Task: estimate the OFR2 result for magnesium titanium bismuth oxide (Mg3Ti5BiO15) (space group P1, triclinic) (near configuration) (remark: doubtful: it includes the strain energy of another functional's geometry).
Answer: interaction energy of the pair (negative for attraction) -0.642 eV

Task: estimate the PBEsol result for Rb2I2Cl11F (space group P1) (close pair) (remark: doubtful: the cells may differ in a second way, such as a distortion that only some of them made, so their differences needn't come from the stated change).
Answer: interaction energy of the pair (negative for attraction) -0.045 eV

Q: What does PBEsol give for Ni3P (space group Cmcm)?
A: The volume is 10.6 Å³/atom.
In experiments on Ni3P (I-4), the volume is 10.98 Å³/atom (diffraction).

Q: What does AK13 give for Ga5Al2N7 (space group Imm2)?
A: The theoretical widest gap near the Fermi level is 2.985 eV and the theoretical gap between filled and empty levels is 2.985 eV.

Q: What does PBEsol give for a (11-20) slab of PtAu3 intermetallic (space group R-3m, rhombohedral) (thickness t = 8.5 Å)?
A: The work function is 5.09 eV.

Task: estimate the LAK result for TaSbO5 (space group Pmc2_1, orthorhombic) (remark: doubtful: it includes the strain energy of another functional's geometry).
Answer: formation energy -2.38 eV/atom

Task: estimate the LDA result for a (110) slab of ruthenium iridium oxide (RuIrO4) (space group I4_1md, tetragonal) (thickness t = 6.7 Å).
Answer: density of states within about 0.2 eV of the Fermi level 0.770 states/eV per atom

Q: What does PBEsol give for Y2Cu4Al3Ga (space group Amm2)?
A: The theoretical band gap is 0.00 eV.

Task: estimate the r2SCAN result for a neutral missing nitrogen atom (V(N)) in antiperovskite Ca3GeN (35-atom cell, chemical potentials of the pure elements).
Answer: formation energy 1.39 eV

Q: What does LDA give for a (11-20) slab of Zn2Al3 intermetallic (space group P-3m1, trigonal) (thickness t = 9.8 Å)?
A: The density of states within about 0.2 eV of the Fermi level is 0.399 states/eV per atom.

Task: estimate the SevenNet-0 (machine-learned potential) result for HfSn2GeO8 (space group Immm).
Answer: formation energy -2.11 eV/atom

Task: estimate the r2SCAN result for ZrTi3Nb3 (space group P21/m).
Answer: formation energy 0.07 eV/atom

Task: estimate the LDA result for Cr2Ag2SbS6 (space group C2/m).
Answer: largest spin moment on one atom 2.993 μB

Q: What does PBEsol give for YMn3Al3GaO12 (space group R-3, rhombohedral) (remark: not the ground state)?
A: The formation energy is -2.48 eV/atom.

Q: What does PET-MAD-S 1.6+D3(BJ) (machine-learned potential) give for BaSrPbV2O8 (space group R3m, rhombohedral) (remark: doubtful: the cell and its end members may not have kept one structure)?
A: The energy of mixing from Ba2SrV2O8 and SrPb2V2O8 in the R-3m structure is -3.028 meV/atom.

Task: estimate the PBEsol result for Hf6CuZn5 intermetallic (space group Immm, orthorhombic).
Answer: elastic Debye temperature 256.8 K

Task: estimate the PBEsol result for In substituting for Pd (next to 8 Pd and 3 Te) in Pd8GaTe2 (space group P-1) (1 in 24).
Answer: substitution energy -0.13 eV

Q: What does r2SCAN give for a neutral missing calcium atom (V(Ca)) in strontium calcium zinc silicide (SrCaZn2Si2) (space group P-3m1, trigonal) (simulation box of 24 atoms)?
A: The density of states within about 0.4 eV of the Fermi level is 0.370 states/eV per atom.

Task: estimate the rev-vdW-DF2 result for a neutral missing gallium atom (V(Ga)) (5-fold site) in barium gold gallium germanide (Ba2AuGa3Ge4) (space group P-4m2, tetragonal) (simulation box of 40 atoms).
Answer: density of states within about 0.4 eV of the Fermi level 0.356 states/eV per atom

Task: estimate the r2SCAN result for a neutral Li interstitial in Cd2Zn2Se3Te (space group Pm) (32-atom cell).
Answer: largest shift of a host atom 0.144 Å

Task: estimate the mTASK result for an antimony atom occupying a sulfur lattice site (Sb(S)) (site 1 of 2) in a sheet of Zr3S5Te (site fraction 1/20).
Answer: work function 5.86 eV

Q: What does HSE06 give for a (100) slab of SrNbIr intermetallic (space group P4/nmm, tetragonal) (thickness t = 6.8 Å) (remark: doubtful: it includes the strain energy of another functional's geometry)?
A: The surface energy is 1.41 J/m2.

Q: What does PBEsol give for a (001) slab of BaCa2Sn intermetallic (space group Cmcm, orthorhombic) (thickness t = 13.5 Å)?
A: The theoretical band gap is 0.00 eV.

Q: What does r2SCAN give for a (010) slab of oP10-iron tetraboride (thickness t = 5.3 Å) (remark: doubtful: it includes the strain energy of another functional's geometry)?
A: The surface energy is 3.81 J/m2.

Q: What does HSE06 give for a neutral missing scandium atom (V(Sc)) in scandium iridium indium oxide (Sc2IrInO8) (space group Cmmm, orthorhombic) (simulation box of 24 atoms)?
A: The density of states within about 0.4 eV of the Fermi level is 0.237 states/eV per atom.

Q: What does PBEsol give for a tin atom occupying a gallium lattice site (Sn(Ga)) in indium gallium aluminum nitride (In2GaAlN4) (space group P-42m, tetragonal) (site fraction 1/4) (remark: doubtful)?
A: The substitution energy is 1.61 eV.

Q: What does LDA give for In substituting for Pb (site 4 of 4) in Pb4Sn3Se2Te5 (space group Cm) (1 in 12)?
A: The substitution energy is 0.34 eV.

Task: estimate the MS1 result for a 2D slab of Bi4Sb2SeTe8.
Answer: electron affinity 4.48 eV

Q: What does HISS give for a (10-10) slab of BaAu5 intermetallic (space group P6/mmm, hexagonal) (thickness t = 4.0 Å) (remark: doubtful)?
A: The density of states within about 0.2 eV of the Fermi level is 0.214 states/eV per atom.

Q: What does LDA give for Y2RhNiAl intermetallic (space group Imm2, orthorhombic)?
A: The density of states within about 0.2 eV of the Fermi level is 0.794 states/eV per atom.

Q: What does WC give for a neutral Zr-on-Ta antisite (site 2 of 2) in ZrTa3C4 (space group I4/mmm) (40-atom cell)?
A: The density of states within about 0.4 eV of the Fermi level is 0.289 states/eV per atom.

Task: estimate the OFR2 result for hafnium bismuth silicide (Hf18BiSi11) (space group Amm2, orthorhombic).
Answer: density of states within about 0.4 eV of the Fermi level 0.626 states/eV per atom